Q: What does HSE06+D3 give for SbN₉ (R3̄) (pressurized to 1 GPa)?
A: The unit-cell edge length a is 7.107 angstrom, the lattice parameter c is 19.38 angstrom, the ρ is 2.913 g/cc, the average nearest-neighbor distance ⟨dNN⟩ is 1.260 angstrom, the distance from antimony to the closest atom in its first coordination shell is 2.146 angstrom and the distance from antimony to the furthest atom in its first coordination sphere is 2.146 angstrom.

Task: estimate the PET-OMat-S (machine-learned potential) result for Fe₄ZnGaN₂ (P6̄m2) (remark: doubtful: it relaxed to a cell whose proportions differ from the given one's by over 8%).
Answer: B0 124 GPa

Q: What does r2SCAN give for ordered Y₃Sc₀.₅Ga₀.₅N₄ (P2/m) ((001) biaxial strain, ε = +3%) (remark: doubtful)?
A: The electron effective mass is 0.27 m_e.

Q: What does rev-vdW-DF2 give for H₄PbNCl₃ (R3)?
A: The B0 is 27 GPa.

Q: What does PBEsol give for Ni₉AuSn₂ (P4/mmm)?
A: The ΔEf is -0.1 eV per atom.

Q: What does HSE06 give for Y₄Rh₃Pt (P4/mmm)?
A: The density of states within about 0.2 eV of the Fermi energy is 0.362 states/eV per atom.

Task: estimate the PBEsol result for Mg2Mn2S3Te (Cm) (spins parallel).
Answer: net magnetic moment μ 1.2 μB/atom

Measurements on unstrained SiO2 (Cc) find a volume of 14.74 Å³/atom (diffraction).
Task: estimate the non-SCC DFTB (tight binding) result for SiO₂ (Cc) ((001) biaxial strain, ε = -0.75%).
Answer: cell volume per atom 14 Å^3/atom

Task: estimate the PBEsol result for Ni3Pd3AgBi (Amm2) (spins alternating (001) planes).
Answer: ρ 11.74 g/cc and average nearest-neighbor distance ⟨dNN⟩ 2.649 angstrom

Task: estimate the LDA result for CaMg₅ZnCu (C2/m).
Answer: density of states within about 0.4 eV of the Fermi energy 0.438 states/eV per atom

Q: What does PBEsol give for Cd2Zn5S4Se3 (R3m)?
A: The ΔEf is -0.7 eV per atom.

Task: estimate the r2SCAN result for TaTcIrAl (P4₂/mmc).
Answer: unit-cell edge length a 4.355 angstrom, lattice parameter c 6.277 angstrom, ρ 13.90 g/cc and average nearest-neighbor distance ⟨dNN⟩ 2.684 angstrom

Task: estimate the PBEsol result for Lu3ZrRu4 (C2/m).
Answer: frequency of the lowest Γ-point optical mode (negative values denote imaginary frequencies) 69.07 cm⁻¹

Q: What does PBEsol give for Sn₄SO₇ (R3) (constrained to the Pb₄SO₇ lattice)?
A: The average nearest-neighbor distance ⟨dNN⟩ is 2.194 angstrom and the avg. NN distance at the Sn site (7 neighbors) is 2.352 angstrom.

Q: What does HSE06 give for Nb2Pd2GeSi (Pmc21)?
A: The ΔEf is -0.7 eV per atom.

Q: What does r2SCAN give for Cs₂FeF₅ (P4/mmm)?
A: The cell volume per atom is 22 Å^3/atom.